Calculated properties

With rev-vdW-DF2, we obtain for Cs1 La1 O12 P4 in P21 an E_form of -2.55 eV atom⁻¹.
When MnI2 (P-3m1) is measured, the formation enthalpy is -59.3 kcal/mol (298 K). Calculations on MnI2 in P-3m1 with r2SCAN+rVV10, corrected for spin-orbit coupling yield an E_form of -0.80 eV atom⁻¹.
With r2SCAN0, we obtain for Ba1 O5 Y2 Zn1 in Pnma an E_form of -3.21 eV atom⁻¹.
Experimentally, C1 Nb2 (Co2N type) has a formation enthalpy of -44.5 kcal/mol (298 K). With PET-OMat (a learned potential that was trained on PBE), at its own relaxed structure and not DFT's, we obtain for C1 Nb2 in Pnma an E_form of -0.47 eV atom⁻¹.
In experiments on HgTe (F-43m), the formation enthalpy is -7.6 kcal/mol (298 K). Calculations on zinc blende HgTe with PBE+D3 yield an E_form of -0.09 eV atom⁻¹.
Experiment gives Na1 Sb1 (P21/c) a formation enthalpy of -62.75 kJ/mol (298.15 K, National Bureau of Standards selected value). With r2SCAN-L, we obtain for Na1 Sb1 in P21/c an E_form of -0.44 eV atom⁻¹.
As measured, Cl2 Hg1 (Pnma) has a formation enthalpy of -0.7749 eV/atom (orthorhombic). Calculations on Cl2 Hg1 in Pnma with PBE0 (remark: it relaxed far from the starting structure) yield an E_form of -0.75 eV atom⁻¹.
As measured, Cu1 O4 S1 (Pnma) has a formation enthalpy of -184.36 kcal/mol (chalcocyanite). With BEEF-vdW, with its ensemble's spread, we obtain for Cu1 O4 S1 in Pnma an E_form of -1.01 eV atom⁻¹.
When Au1 In2 (Fm-3m) is measured, the formation enthalpy is -18 kcal/mol (298.15 K). Calculations on Au1 In2 in Fm-3m with HSE06 hybrid DFT yield an E_form of -0.27 eV atom⁻¹.
When GdPt2 (Fd-3m) is measured, the formation enthalpy is -299.9 kJ/mol (powder, direct synthesis calorimetry). Calculations on cubic Laves phase GdPt2 with r2SCAN meta-GGA yield an E_form of -1.15 eV atom⁻¹.
Calculations on B10 Ba2 O17 in P-1 with HSE06+D3 yield an E_form of -2.73 eV atom⁻¹.
Calculations on eulytine-type Bi4Ge3O12 with DFT (PBE) yield an E_form of -1.46 eV atom⁻¹.
With revPBE+D3, we obtain for Br3 Cs1 Mn1 in P63/mmc (remark: D3 may have made this false) an E_form of -1.29 eV atom⁻¹.
Experimentally, Ni3 Sn4 (C2/m) has a formation enthalpy of -168 kJ/mol (solution calorimetry in liquid tin). With r2SCAN0, we obtain for Ni3 Sn4 in C2/m an E_form of -0.14 eV atom⁻¹.
Calculations on TiCoSn in F-43m with HSE06+D3 yield an E_form of -0.28 eV atom⁻¹.
Calculations on hP12-WB2 in P63/mmc with PBE0 yield an E_form of -0.33 eV atom⁻¹.
Calculations on B20 FeGe with r2SCAN meta-GGA yield an E_form of 0.11 eV atom⁻¹.
With MACE-MPA-0 (a learned potential that was trained on PBE), at its own relaxed structure and not DFT's, we obtain for HfNiSn half-Heusler an E_form of -0.63 eV atom⁻¹.
Calculations on Gd1 S3 Sc1 in Pnma with optB86b-vdW yield an E_form of -2.15 eV atom⁻¹.
In the lab, BaO (Fm-3m) shows a formation enthalpy of -2.89 eV/atom (298 K). Calculations on rock salt BaO in Fm-3m with HSE06 hybrid DFT yield an E_form of -2.56 eV atom⁻¹.
With PBE+U, we obtain for Mn5Si3O12 in Ia-3d an E_form of -2.48 eV atom⁻¹.
As measured, B3 Na1 O5 (P21/c) has a formation enthalpy of -2299.1 kJ/mol (monoclinic, 298 K). With r2SCAN meta-GGA, we obtain for B3 Na1 O5 in P21/c an E_form of -2.55 eV atom⁻¹.
Experimentally, Li2SO4·H2O (P21) has a formation enthalpy of -414.2 kcal/mol for Li2SO4(H2O) (298 K). With r2SCAN+D3, we obtain for Li2SO4·H2O in P21 an E_form of -1.77 eV atom⁻¹.
In experiments on Gd1 Pd3 (Pm-3m), the formation enthalpy is -319 kJ/mol (powder, direct synthesis calorimetry). Calculations on Gd1 Pd3 in Pm-3m with r2SCANh yield an E_form of -0.91 eV atom⁻¹.
Calculations on alpha-BiB3O6 in C2 with r2SCAN meta-GGA yield an E_form of -2.29 eV atom⁻¹.
Calculations on Ge3 Na1 P3 in Pmc21 with PBE+D3 yield an E_form of -0.18 eV atom⁻¹.
Calculations on Cu1 Rb1 Se3 Zr1 in Cmcm with DFT (PBE) yield an E_form of -1.14 eV atom⁻¹.
Calculations on L21 Ni2VSn with PBE+D3 yield an E_form of -0.15 eV atom⁻¹.
When FeSO4 (phase not stated) is measured, the formation enthalpy is -928.4 kJ/mol (298 K). Calculations on beta-FeSO4 with revPBE yield an E_form of -1.07 eV atom⁻¹.
Calculations on DyNiSb in F-43m with vdW-DF3-opt2 yield an E_form of -0.94 eV atom⁻¹.
Measurements on As1 Yb1 (Fm-3m) find a formation enthalpy of -61.8 kcal/mol (NaCl structure). With revPBE, we obtain for As1 Yb1 in Fm-3m an E_form of -1.06 eV atom⁻¹.
Measurements on CoSe2 (Pa-3) find a formation enthalpy of -105.5 kJ/mol (298.15 K, selected mean of calorimetric and electrochemical cell values). Calculations on cubic CoSe2 in Pa-3 with vdW-DF-cx yield an E_form of -0.35 eV atom⁻¹.